{"formula": "zirconium titanium nitride (ZrTi₂N₄)", "sg": "Pnma", "xc": "DFT-HSE06", "heat of formation [eV atom⁻¹]": -1.5}
{"formula": "ScAlO3", "sg": "P63cm", "experiment": "ScAlO3 (perovskite, Pnma): shear modulus 140 GPa (isotropic aggregate)", "xc": "DFT-r2SCAN", "modulus of rigidity [GPa]": 112, "Young modulus [GPa]": 284}
{"formula": "TbBiO3", "sg": "R3c", "xc": "DFT-r2SCAN", "lattice thermal conductivity κa at 300 K from r2SCAN BTE calculations [W m-1 K-1]": 3.50, "κL along b at 300 K (r2SCAN, phonon BTE) [W m-1 K-1]": 3.50, "c-axis κ_lat at 300 K from first-principles Boltzmann transport (r²SCAN) [W m-1 K-1]": 3.20, "mean free path above which phonons carry half of the heat at 300 K (Boltzmann transport, r²SCAN) [nm]": 28.2, "average LTC at 300 K excluding isotope scattering, from r2SCAN Boltzmann transport calculations [W m-1 K-1]": 3.40, "proportion of heat-carrying phonon scattering due to four-phonon interactions in an r2SCAN BTE calculation at 300 K [%]": 11.3}
{"formula": "KAlO₂ (potassium aluminate)", "sg": "Fd-3m", "experiment": "KAlO2 (Pbca): volume 14.35 Å³/atom (diffraction)", "xc": "DFT-r2SCAN", "volume [Å³/atom]": 16}
{"formula": "LiYW₂O₈ (lithium yttrium tungstate)", "sg": "P2/c", "xc": "DFT-HSE06", "theoretical minimum direct band gap [eV]": 5.23}
{"formula": "Sc-Al compound Sc₃Al", "sg": "P6₃/mmc", "xc": "DFT-r2SCAN", "B0 [GPa]": 69}
{"formula": "Mg3ZnTe4", "sg": "P-43m", "xc": "r²SCAN+rVV10", "theoretical band gap [eV]": 2.4}
{"formula": "zinc beryllium sulfide (Zn₄BeS₅)", "sg": "I-4m2", "case": "(116) surface", "xc": "DFT-r2SCAN", "E_surf [J/m²]": 0.7}